formula & space group & system & method & remark & calculated electronic band gap [eV] & measured \\
\hline
Cd2Zn3Se5 & I-4m2 & - & HSE & - & 1.90 & - \\
monoclinic C5H10N2O5 & C2/c, no. 15 & 0.5 GPa & HSE06+D3(BJ) & - & 6.37 & - \\
rhombohedral LiTaSe3 & R3c, no. 161 & - & M11 & - & 5.03 & - \\
orthorhombic ordered In0.5Al1.5NAs & Cmm2, no. 35 & - & HSEsol & - & 0.00 & - \\
Ni3GeSe4 & Pmm2 & - & HSE & - & 0.00 & - \\
triclinic Fe10CoNi & P-1, no. 2 & - & HISS & - & 0.00 & - \\
triclinic NaZn2AlSe4 & P1, no. 1 & - & GGA-PBEsol & - & 1.15 & - \\
monoclinic C14H18Ag2Cl4N2 & C2/m, no. 12 & -1.5% biaxial strain parallel to (001) & r2SCAN+D3(BJ) & - & 0.53 & - \\
LiBi4Nb3O14 & C2/c & - & DSH+SOC & - & 4.47 & band gap 3.0 eV (UV-visible spectra) \\
tetragonal AuZn2Pb & P4/mmm, no. 123 & - & HSE & - & 0.00 & - \\
Cu3AsS3Se & Cm & -0.75% biaxial strain in the (010) plane & HSE & doubtful & 0.53 & - \\
cubic CsPbCl3 & Pm-3m & +1% biaxial strain in the (001) plane & GW (G₀W₀@LDA) & - & 3.45 & - \\
cubic MgAuSb & F-43m, no. 216 & +2% equibiaxial strain in (001), other strain components zero & TM & - & 0.00 & - \\
hexagonal Mn5Au & P-62m, no. 189 & - & TPSS & - & 0.00 & - \\
InGa4N5 & Cm & at 6 GPa & HSE & - & 2.40 & InGa4N5 (alloy, P63mc): band gap 2.66 eV (film, 45 nm, band-edge photoluminescence peak) \\
Cu2ZnO4 & Fd-3m & - & HSE & - & 1.48 & - \\